First-principles data

r2SCAN predicts that Sn2AgScSe4 (space group P-1) (atomic ordering with P-1 symmetry) has a total-energy difference E − E(ordered P2/m) of -32.22 meV/atom.

r2SCAN predicts that beta-GaSe (space group P63/mmc) (+1% uniaxial strain along [0001], other dimensions held) has a computed E_g^dir of 1.567 eV. As measured, unstrained GaSe (P63/mmc) has a smallest direct gap of 1.97 eV (powder, diffuse reflectance).

r²SCAN+SOC gives PdFeAs (space group P4/nmm) a net magnetic moment μ of 0.9 μB per atom.

PBEsol gives γ-ZrH (biaxially strained by +0.8% in the (001) plane) (remark: without LO-TO splitting) an ω_max(Γ) of 1334 cm^-1.

HISS gives InGeBi (space group Cm) (on the lattice of InGeSb) a density of states within about 0.2 eV of the Fermi energy of 0.311 states/eV per atom.

r2SCAN predicts that GaAgTeS (space group I212121) has an average electron effective mass of 0.13 m₀.

r2SCAN predicts that TaScC2 (space group Pmmn) (under uniaxial strain of -3% in the [100] direction, other dimensions fixed) has a density of states within about 0.2 eV of the Fermi energy of 0.120 states/eV per atom, a total energy per atom referenced to zero strain of 17.73 meV/atom and a uniaxial stress (+ tensile, − compressive) of -16.38 GPa.

EAM (force field) predicts that Ni5CuCo6 (space group Immm) has a bulk modulus of 176 GPa.

PBEsol+DMFT gives Fe4PtPd (space group F-43m) (+1% uniaxial strain along [001]) a maximum dynamically screened moment of a d shell in the paramagnetic state of 2.012 μB and a max. d-shell μ_inst of 2.463 μB.

r2SCAN gives NaSnPO5 (space group C2/c) an E_form of -2.3 eV per atom.

r2SCAN gives W4MoGe3 (space group I4/mcm) a volume of 15 Å^3/atom.

PBEsol gives HfZr7 (space group Immm) (+2.4% biaxial strain in the (100) plane, other dimensions held) a density of states within about 0.2 eV of the Fermi energy of 1.135 states/eV per atom, a total energy per atom referenced to zero strain of 18.82 meV/atom and a half-trace of the in-plane stress tensor (compression negative) of 5.440 GPa.

HSE12s predicts that ordered Sb2S0.5Se2.5 (space group C2/m) (biaxially strained by -3.6% in the (001) plane) has a computed band gap of 0.0 eV.

HSE12s gives HgSbAs (space group P3m1) (remark: doubtful) a ⟨v_F⟩ of 9.333 10⁵ m/s.

r²SCAN+rVV10 predicts that Pd5CoC2 (space group C2) has an E_form of 0.2 eV per atom.

PBEsol+DMFT gives Co3BSn (space group Pm-3m) (+2.25% shear, axes [001] and [110]) a computed band gap of 0.0 eV.